First-principles data

Crystal & Space group & Case & Functional & Result & measured \\
\hline
tetragonal LaRhGe & P4/nmm & (001) slab & r2SCAN+rVV10 & surface energy 0.59 J/m² & - \\
4H-BaMnO$_{3}$ & - & - & a search for hops corrected in HSE06 (with a learned potential, which alone relaxed some or all structures) & migration barrier for interstitial Cu along the easiest path, by HSE06 2.70 eV & - \\
TaIr2Zn & I4/mmm & (110) surface & r²SCAN & work function 4.24 eV & - \\
tetragonal Ba$_{2}$Al$_{7}$Si & P4mm & - & r²SCAN & volume 23.1 Å³ per atom & - \\
tetragonal SrAu$_{2}$Ge$_{2}$ & I4/mmm & - & r²SCAN & density 9.70 g/cm³; energy above competing phases -7 meV/atom; cohesive energy 3.79 eV/atom; states at Fermi level 0.30 per eV per atom & density 9.89 g/cm³ (ThCr2Si2 type, X-ray density, X-ray diffraction) \\
cubic ordered Sn$_{0.125}$Ge$_{0.875}$F$_{4}$ & I-43m & - & optB86b-vdW & net moment 0.00 μB per atom & - \\
zinc-blende MgSe & - & - & r²SCAN & volume 26.3 Å³ per atom & - \\
rhombohedral SrHf(BO$_{3}$)$_{2}$ & R-3 & (10-14) slab & r²SCAN & surface energy 0.89 J/m² & - \\
β-BiTaO$_{4}$ & - & - & r²SCAN & static permittivity 57.9 & BiTaO4 (phase not stated): static permittivity 43.5 (ceramic, microwave frequency) \\
rhombohedral SnSb$_{3}$ & R-3m & (0001) slab & RPBE & adsorption energy of H by RPBE 0.245 eV; adsorption energy of CO by RPBE -0.01 eV; adsorption energy of H less that of CO by RPBE 0.25 eV & - \\
rhombohedral In$_{3}$AsSe$_{3}$ & R3m & - & r2SCANh & calculated least direct gap 1.51 eV; calculated band gap with spin-orbit coupling 1.42 eV; density 5.38 g/cm³; energy above competing phases 3 meV/atom & - \\
trigonal Pd$_{18}$Si$_{9}$F & P3 & spin-restricted & r²SCAN & energy of formation -0.70 eV per atom & - \\
tetragonal CuCd$_{2}$GaTe$_{4}$ & I-42m & temperature: 300, doping: 20 & scattering in proportion to the density of states in r2SCAN with spin-orbit coupling & Seebeck coefficient with 10²⁰ electrons per cm³ at 300 K, with scattering in proportion to the density of states 13 μV/K; Seebeck coefficient with 10²⁰ holes per cm³ at 300 K, with scattering in proportion to the density of states 69 μV/K & - \\
orthorhombic BaZn$_{2}$O$_{3}$ & Pna2$_{1}$ & - & r²SCAN & energy of formation -2.05 eV per atom & - \\
monoclinic Pd$_{6}$P & P2$_{1}$/c & (012) slab & r²SCAN & surface energy 1.47 J/m² & - \\
orthorhombic PrGeBi & Cmcm & (151) slab & r2SCAN+rVV10 & surface energy 0.91 J/m² & - \\
Zr$_{2}$InN MAX phase & - & (10-11) slab & r²SCAN & surface energy 1.58 J/m² & - \\
tetragonal LaGaAl & I4$_{1}$md & - & r²SCAN & root-mean-square Fermi velocity 4.69 10⁵ m/s; plasma frequency along a 3.75 eV; plasma frequency along b 3.75 eV; plasma frequency along c 3.61 eV & - \\
beta-Ca$_{2}$SiO$_{4}$ & - & - & HSE & calculated least direct gap 6.74 eV & - \\
orthorhombic LiNbO$_{3}$ & Pnma & - & r²SCAN & energy of formation -2.71 eV per atom & LiNbO3 (rhombohedral, R3c): formation enthalpy -1342 kJ/mol, or -2.782 eV/atom (powder, 298 K, oxide melt solution calorimetry with thermochemical cycle) \\
La2Ni5B4 & C2/m & - & r2SCAN+rVV10 & shear modulus 72 GPa; Young's modulus 186 GPa & - \\
tetragonal TbZn$_{2}$Ga$_{2}$ & I4/mmm & (112) slab & r²SCAN & work function 4.32 eV & - \\
rhombohedral Pb$_{3}$Bi$_{2}$Te$_{2}$Se$_{4}$ & R-3m & - & r2SCAN+rVV10 & net moment 0.00 μB per atom & - \\
orthorhombic TbDy$_{2}$Pd & Pnma & (010) slab & r²SCAN & surface energy 1.12 J/m² & - \\
triclinic LiMnO(AsO$_{4}$) & P-1 & - & r2SCAN+U+rVV10 & bulk modulus 106 GPa & - \\
cubic ordered MgTe$_{0.25}$Se$_{0.75}$ & P-43m & (331) slab & r2SCAN+rVV10 & surface energy 0.70 J/m² & - \\
tetragonal MgSnP$_{2}$ & I-42d & - & HSE & calculated least direct gap 2.10 eV; calculated band gap with spin-orbit coupling 2.09 eV & - \\
cubic PbSn & F-43m & - & r2SCAN+rVV10 & shear modulus 16 GPa; Young's modulus 41 GPa & - \\
alpha-MnMoO$_{4}$ & - & (110) slab & r2SCAN+U & surface energy 0.26 J/m² & - \\
Cu2MgSn3S8 & R-3m & no spin & r2SCAN+rVV10 & energy of formation -0.69 eV per atom & - \\
tetragonal CuMg$_{2}$AlSe$_{4}$ & I-42m & - & r2SCAN+rVV10 & shear modulus 22 GPa; Young's modulus 58 GPa & - \\
m-HfO$_{2}$ & - & - & HSE & calculated least direct gap 5.77 eV & smallest direct gap 5.61 eV (monoclinic, powder, 300 K, diffuse reflectance) \\